Simulation summary

| Compound | Symmetry | System | Method | Remark | Atomic volume [Å³/atom] | expt. |
|---|---|---|---|---|---|---|
| tetragonal ScCuMn2S4 (scandium copper manganese sulfide) | P4/mmm | - | PBE | - | 16.2 | - |
| trigonal GaAlNP | P3m1 | -3% (0001) biaxial strain | PBE | - | 14.8 | - |
| orthorhombic In2GaSb3 (indium gallium antimonide) | Imm2 | ε_[100] = +2.4%, uniaxial | PBEsol | - | 32.8 | - |
| rock-salt YSb | Fm-3m | - | PBEsol | - | 28.6 | volume 29.28 Å³/atom (diffraction) |
| PtRu3 | R-3m | - | PBEsol | - | 13.8 | - |
| orthorhombic SnSe | Pnma | -1.2% (100) biaxial strain | rev-vdW-DF2 | - | 26.8 | unstrained SnSe (Fm-3m): volume 27.27 Å³/atom (diffraction) |
| LiF | Pm-3m | at 6 GPa | PBEsol | - | 7.5 | LiF (Fm-3m) at ambient pressure: volume 8.17 Å³/atom (diffraction) |
| LiIO3 | P63 | +2% uniaxial strain along [0001] | PET-OMat-S+D3(BJ) (machine-learned potential) | - | 13.1 | unstrained LiIO3 (P63): volume 13.44 Å³/atom (diffraction) |
| orthorhombic SrCl2 (strontium chloride) | Pnnm | - | r2SCAN | doubtful: two programs disagree under PBEsol | 32.9 | SrCl2 (Fm-3m): volume 28.23 Å³/atom (diffraction) |
| Na2Cu2TeO6 | C2/m | +0.5% uniaxial strain along [001] | MACE-MPA-0 (machine-learned potential) | - | 13.2 | unstrained Na2Cu2TeO6 (C2/m): volume 12.23 Å³/atom (200 K, diffraction) |
| tetragonal intermetallic BaZrAu4Al4 | P4mm | external pressure of 8 GPa | MACE-MPA-0 (machine-learned potential) | - | 19.2 | - |
| monoclinic EuScMn4P4 (europium scandium manganese phosphide) | P2/m | - | SevenNet-0 (machine-learned potential) | - | 16.0 | - |